First-principles data

With r2SCAN, we obtain for AlBNSb [Cm] (under uniaxial strain of -2.25% in the [010] direction) a volume per atom of 15.7 Å3/atom. With PBE, we obtain for 3C-silicon carbide [F-43m] (external pressure of 2 GPa) a volume per atom of 10.4 Å3/atom. In the lab, SiC (F-43m) at ambient pressure shows a volume of 10.35 Å³/atom (diffraction). Calculations on Co5PtFeMn [Pmmm] (under uniaxial strain of -1% in the [010] direction) with PBE yield a volume per atom of 11.9 Å3/atom. Calculations on Al4AsP3 [P-43m] with PET-MAD-S 1.6 (machine-learned potential) yield a volume per atom of 21.1 Å3/atom. Calculations on Zn4CdSSe4 [Imm2] with PET-MAD-S 1.6 (machine-learned potential) yield a volume per atom of 23.2 Å3/atom. With PET-OMat-S (machine-learned potential), we obtain for alpha-quartz SiO2 [P3121] (-0.5% biaxial strain in the (0001) plane) a volume per atom of 13.2 Å3/atom. Experimentally, unstrained SiO2 (P3121) has a volume of 12.58 Å³/atom (diffraction). Calculations on γ-Fe2SiO4 [Fd-3m] (-3% biaxial strain in the (001) plane) with PET-OMat-S (machine-learned potential) yield a volume per atom of 10.0 Å3/atom. Experiment gives unstrained Fe2SiO4 (Fd-3m) a volume of 9.98 Å³/atom (293 K, diffraction). With PBEsol, we obtain for Ni6Ca2P5 [I4/mmm] (under uniaxial strain of -3% in the [001] direction) a volume per atom of 13.1 Å3/atom. Calculations on CrLiS2 [P-3m1] with CHGNet 0.3.0 (machine-learned potential) (remark: not the ground state) yield a volume per atom of 16.0 Å3/atom. In experiments on CrLiS2 (P-3m1), the volume is 15.57 Å³/atom (diffraction). With LDA, we obtain for HgZnCd2Mg2Te6 [C2] (biaxially strained by -1% in the (100) plane) a volume per atom of 31.5 Å3/atom. Calculations on w-BN [P63mc] (+2.4% biaxial strain in the (0001) plane) with r2SCAN yield a volume per atom of 6.2 Å3/atom. In experiments on unstrained BN (F-43m), the volume is 5.91 Å³/atom (diffraction). Calculations on B2 MgLa [Pm-3m] with PBE yield a volume per atom of 31.1 Å3/atom. Experimentally, it has a volume of 31.05 Å³/atom (diffraction). Calculations on wurtzite zinc telluride [P6_3mc] with PET-OMAD-S (machine-learned potential) yield a volume per atom of 28.0 Å3/atom. When it is measured, the volume is 27.59 Å³/atom (diffraction). Calculations on CsCl-type ruthenium monosilicide (biaxially strained by +1% in the (001) plane) with PET-OMat-S (machine-learned potential) yield a volume per atom of 12.8 Å3/atom. Calculations on rhombohedral bismuth with PET-MAD-S 1.6 (machine-learned potential) yield a volume per atom of 36.8 Å3/atom. Measurements on it find a volume of 35.39 Å³/atom (diffraction). Calculations on wurtzite indium phosphide [P6_3mc] with GFN1-xTB (tight binding) yield a volume per atom of 26.7 Å3/atom. In the lab, InP (F-43m) shows a volume of 25.41 Å³/atom (diffraction).